* HgP2 (P63/mmc): DFT (PBEsol) computed electronic band gap 0.18 eV
* CaLa2Te3 (calcium lanthanum telluride), thin (10-10)-oriented layer, about 12 Å thick ({211} on the underlying cubic axes), with Y for the outermost La: HISS computed electronic band gap 0.00 eV
* VRu2Zn (Fm-3m), (110) surface, 8.4 Å film: vdW-DF-cx computed electronic band gap 0.00 eV
* tetragonal intermetallic Sc2RuBi (P4/mmm, no. 123), (110) slab, 6.9 Å film: DFT (PBEsol) computed electronic band gap 0.00 eV
* tetragonal Cs2CaH4 (cesium calcium hydride) (I4/mmm, no. 139): DFT (PBEsol) computed electronic band gap 2.76 eV
* Cs2PbBr4 (C2/m), (100) surface, 18.7 Å film: HISS+SOC computed electronic band gap 3.46 eV
* orthorhombic Zn2HgS2Te (Imm2, no. 44), (100) slab, 4.0 Å film: DFT (PBEsol) computed electronic band gap 2.05 eV
* monoclinic Ge2ZrF8 (C2/m, no. 12): DFT-LDA computed electronic band gap 4.21 eV
* intermetallic NbMo, thin (110)-oriented layer, about 9 Å thick: HSE06 hybrid DFT computed electronic band gap 0.00 eV
* tetragonal intermetallic HfZr4Zn (P4/mmm, no. 123), (110) slab, 6.6 Å film: HSE06 hybrid DFT computed electronic band gap 0.00 eV
* tetragonal intermetallic Ti3Fe4Ga (P4/mmm, no. 123), (110) slab, 10.3 Å film: SOGGA computed electronic band gap 0.00 eV
* tetragonal intermetallic ScV2 (I4/mmm, no. 139): MS1 computed electronic band gap 0.00 eV
* intermetallic BaZn, thin (110)-oriented layer, about 11 Å thick: HSE06 hybrid DFT computed electronic band gap 0.00 eV
* Y3Ru2Zn (P4/mmm): HSEsol computed electronic band gap 0.00 eV
* monoclinic CsMgTlTe2 (cesium magnesium thallium telluride) (C2/m, no. 12), (010) slab, 9.4 Å film: HSEsol computed electronic band gap 2.48 eV
* hexagonal intermetallic Zr3CoAl3Sn2 (P-62m, no. 189), (10-10) slab, 6.0 Å film: HSEsol computed electronic band gap 0.00 eV
* monoclinic Sr2Ru3O8 (strontium ruthenium oxide) (C2/m, no. 12), (110) slab, 16.2 Å film: HSE06 hybrid DFT computed electronic band gap 1.62 eV
* triclinic intermetallic Ta10IrPd (P-1, no. 2): r2SCAN meta-GGA computed electronic band gap 0.00 eV
* trigonal In4N3As (P3m1, no. 156), (11-20) slab, 3.7 Å film: r2SCAN+D3(BJ)-ATM computed electronic band gap 1.61 eV
* Ti3GaO (Cmcm), (110) surface, 5.9 Å film: HSE06 hybrid DFT computed electronic band gap 0.00 eV; vs measured: bulk Ti3GaO (Cmcm): band gap 0 eV (metallic, no gap)
* orthorhombic zinc metatitanate (ZnTiO3) (Cmc21, no. 36): HSE06 hybrid DFT computed electronic band gap 4.12 eV; vs measured: ZnTiO3 (R-3): band gap 3.06 eV
* tetragonal intermetallic Zr2PtGa2 (P4/mbm, no. 127), (100) slab, 16.2 Å film: DFT-LDA computed electronic band gap 0.00 eV
* monoclinic BiSb3V4O16 (P2, no. 3): HSE06 hybrid DFT computed electronic band gap 3.17 eV
* monoclinic K2PuCl6 (potassium plutonium chloride) (C2/m, no. 12): HSE06 hybrid DFT computed electronic band gap 3.21 eV
* trigonal InGaTe (indium gallium telluride) (P3m1, no. 156), (11-20) slab, 6.2 Å film: DFT-LDA computed electronic band gap 0.00 eV
* tetragonal intermetallic MgPtGa3 (I4mm, no. 107), (100) slab, 7.6 Å film: HSE06 hybrid DFT computed electronic band gap 0.00 eV
* Co3Pt5 (P4/mmm), (110) surface, 7.6 Å film: r2SCAN meta-GGA computed electronic band gap 0.00 eV
* Ru2Co3Ni2 (Cm), (010) surface, 5.3 Å film: HSE06 hybrid DFT computed electronic band gap 0.00 eV
* orthorhombic gallium tantalate (GaTaO4) (Pnc2, no. 30), (010) slab, 11.6 Å film: HISS computed electronic band gap 5.65 eV; vs measured: bulk GaTaO4 (P2/c): band gap 4.61 eV (powder, diffuse reflectance)
* rhombohedral Al4InP3Sb2 (R3m, no. 160), (11-20) slab, 8.2 Å film: sX-LDA computed electronic band gap 1.26 eV
* monoclinic Mg3Hg2SSe4 (Cm, no. 8): r2SCANh computed electronic band gap 1.03 eV
* orthorhombic intermetallic Au2SnBi (Pmmn, no. 59): HSE06 hybrid DFT computed electronic band gap 0.00 eV